PET-OMAD-S+D3(BJ) (machine-learned potential) gives Sc substituting for In in InAlN2 (P3m1) (1 in 9) an energy of substitution of -3.6 eV.
GGA-PBEsol gives Zr_W (next to 6 Ge and 4 Si) in orthorhombic WSiGe (Pmmn) (sublattice concentration 1/8) a mean density of states in a window of roughly ±0.4 eV centred on EF of 0.254 states/eV per atom.
DFT-LDA gives an orthorhombic SnSiO4(010) slab (Cmmm) (9.8 Å slab) a CBM depth below vacuum of 6.4 eV.
r2SCAN meta-GGA gives cubic Hf4CN3 (Pm-3m) a bulk elastic modulus of 275 GPa.
GGA-PBE gives an orthorhombic WMo3N2(100) slab (Imm2) (8.4 Å slab) a mean density of states in a window of roughly ±0.2 eV centred on EF of 0.629 states/eV per atom.
PBE+D3(BJ) gives the (110) surface of chalcopyrite AgGaS2 (I-42d) (12.0 Å film) (remark: doubtful: it includes the strain energy of another functional's geometry) a surface energy per unit area of 0.6 J m⁻².
PW91 predicts that a tetragonal SrSnP(100) slab (P4/nmm) (10.8 Å slab) has a theoretical band gap of 0.0 eV. Experiment gives bulk SrSnP (P4/nmm) a band gap of 0 eV (a metal, no gap).
r2SCAN meta-GGA predicts that a trirutile MgSb2O6(100) slab (9.4 Å slab) has an ionisation energy of 8.6 eV.